DFT results

HSE06 run on In₂Al₅P₄As₃ (R3m), neutral As vacancy (V_As) (site 3 of 3), 42-atom supercell (remark: doubtful) finished: net spin moment of the cell = 1 μB
r²SCAN run on Ba₂CdB₂O₆, (100)-oriented film, thickness ≈ 8 Å, Sr substituted for the outermost Ba finished: electron affinity = 1.69 eV
HSE06 run on Sn₃AsTe₂(001) surface (C2/m), t_film = 6.6 Å finished: theoretical band gap = 0.00 eV
HSE06 run on InZnVF6 (P312), (11-20) surface, 5.3 Å film finished: theoretical band gap = 4.17 eV
r²SCAN run on VRu₂Zn(110) surface (Fm3̄m), t_film = 8.4 Å finished: surface energy = 2.42 J/m²
r²SCAN run on Ti₂Ni, (101)-oriented film, ≈14-Å-thick layer, film plane {310} in the underlying cubic frame finished: density of states within about 0.2 eV of the Fermi level = 0.871 states/eV per atom
HSE06+D3 run on TiSnS₃Se (Pm), two-dimensional structure, layer count 2 finished: cleavage energy = 0.25 J/m²
r2SCAN+SOC run on Ga6P2AsSb3 (P1), neutral As-on-Ga antisite (site 5 of 6), 24-atom cell, from the pure elements (remark: doubtful: it includes the strain energy of another functional's geometry) finished: formation energy = 1.85 eV
PBEsol+DMFT run on Pd₂NiTe₄ (C2/m) finished: largest lasting moment of a d shell in the paramagnet = 0.100 μB, largest instantaneous moment of a d shell = 0.993 μB, mass enhancement of the quasiparticles = 1.128
rSCAN run on Sc₄SnC₂Sb (P6̄m2), neutral Sb vacancy (V_Sb), 32-atom cell, chemical potentials of the pure elements (remark: doubtful: it includes the strain energy of another functional's geometry) finished: formation energy = 1.57 eV
SevenNet-0+D3(BJ) (machine-learned potential) run on kermesite (antimony oxysulfide) (remark: doubtful) finished: formation energy = -0.72 eV per atom
PBEsol run on HfNb₃C₂N₂ (Cm) (remark: without LO-TO splitting) finished: highest zone-center phonon = 724 cm⁻¹
HSE06 run on chalcopyrite cadmium silicon arsenide finished: theoretical widest gap near the Fermi level = 1.440 eV, theoretical gap between filled and empty levels = 1.440 eV; vs measured: band gap = 1.55 eV
r2SCAN+rVV10 run on Y₃PdNiCuAl₃ (P3), neutral native Ni interstitial (Niᵢ), 27-atom supercell finished: density of states within about 0.4 eV of the Fermi level = 0.602 states/eV per atom
r²SCAN run on U₂CuAuSn₂ (P6̄m2), Ga substitutional on Sn (Ga_Sn) (next to 2 Au, 3 Cu and 6 U), Ga doping level: 8.33% finished: density of states within about 0.4 eV of the Fermi level = 0.886 states/eV per atom, spin polarisation near the Fermi level = 45.80 %, net spin moment of the cell = 37.21 μB, largest spin moment on one atom = 2.454 μB
SevenNet-l3i5 (machine-learned potential) run on FePd₂Zn (P4/mmm) finished: lowest optical phonon at the zone centre (negative if imaginary) = 81.35 cm⁻¹